- MgAl2HfN4 (P2/m): RPA@r2SCAN formation energy from the elements -1.44 eV atom⁻¹
- YZrNb2Ge2 (P4mm): DFT-HSE06 formation energy from the elements -0.76 eV atom⁻¹
- YAl3C3 (P6_3/mmc): SCAN (remark: doubtful: it includes the strain energy of another functional's geometry) formation energy from the elements -0.47 eV atom⁻¹
- Sr2GeI6 (R-3m): optPBE-vdW formation energy from the elements -1.59 eV atom⁻¹
- MgBe2ZnSeS3 (Cm): PET-OMat-S (machine-learned potential) formation energy from the elements -0.98 eV atom⁻¹
- Ti2AlC (R-3m): r2SCAN+SOC formation energy from the elements -0.78 eV atom⁻¹
- KNaRbIrH6 (F-43m): DFT (LDA) formation energy from the elements -0.43 eV atom⁻¹
- ThTeF2 (Pmmn): DFT-r2SCAN formation energy from the elements -3.29 eV atom⁻¹
- GaAlIn2PAs3 (Pmm2): DFT-r2SCAN formation energy from the elements -0.45 eV atom⁻¹
- RbBrF6 (R-3m): optB88-vdW formation energy from the elements -1.75 eV atom⁻¹
- AuBiOTe (P4/nmm): DFT-r2SCAN formation energy from the elements -0.52 eV atom⁻¹
- ZrSi3C4 (P-4m2): DFT-r2SCAN formation energy from the elements -0.17 eV atom⁻¹
- Cd6S3Se2Te (C2/m): DFT-PBEsol formation energy from the elements -0.46 eV atom⁻¹
- CsAuClF2 (C2/m): DFT-r2SCAN formation energy from the elements -1.71 eV atom⁻¹
- ScPt2Si2 (I4/mmm): DFT (LDA) (remark: doubtful: it includes the strain energy of another functional's geometry) formation energy from the elements -0.93 eV atom⁻¹
- CsLiZrF6 (P312): RPA@r2SCAN formation energy from the elements -3.56 eV atom⁻¹
- Li2ZnSi (F-43m): SCAN formation energy from the elements -0.28 eV atom⁻¹
- ScTi2N (Cmmm): DFT (LDA) formation energy from the elements -1.16 eV atom⁻¹
- HfZr2SiO8 (I-42m): DFT (LDA) (remark: doubtful: it includes the strain energy of another functional's geometry) formation energy from the elements -3.70 eV atom⁻¹
- cristobalite-type PNO (I2_12_12_1): MACE-MPA-0 (machine-learned potential) formation energy from the elements -1.26 eV atom⁻¹; vs expt.: PNO (alloy, I-42d): formation enthalpy = -371.7 kJ/mol (298 K, high-temperature solution calorimetry in sodium molybdate melt)
- Lu2CS (P6_3/mmc): DFT-r2SCAN formation energy from the elements -1.59 eV atom⁻¹
- SrCuGe3 (I4mm): DFT (LDA) formation energy from the elements -0.40 eV atom⁻¹
- Ba4OSe3 (R-3m): DFT-r2SCAN formation energy from the elements -2.38 eV atom⁻¹
- La2Mn2O3S2 (I4/mmm): optB86b-vdW (remark: doubtful: it includes the strain energy of another functional's geometry) formation energy from the elements -2.37 eV atom⁻¹
- Hf2S (P-3m1): optB88-vdW formation energy from the elements -1.12 eV atom⁻¹
- InGaBAlP4 (Pm): DFT-r2SCAN formation energy from the elements -0.29 eV atom⁻¹
- C3GeSi10 (R3m): DFT-r2SCAN formation energy from the elements 0.36 eV atom⁻¹
- HfTiAl6 (P4/mmm): DFT-PBEsol formation energy from the elements -0.38 eV atom⁻¹
- HgAlTlSnBr4 (Cm): DFT-PBEsol formation energy from the elements -0.63 eV atom⁻¹
- Hg4Al (Immm): DFT-HSE06 (remark: doubtful: it includes the strain energy of another functional's geometry) formation energy from the elements 0.14 eV atom⁻¹
- CdZn3Se2STe (Cm): DFT-HSE06 formation energy from the elements -0.75 eV atom⁻¹
- Pb4GeSn3 (Cm): DFT-PBEsol formation energy from the elements 0.21 eV atom⁻¹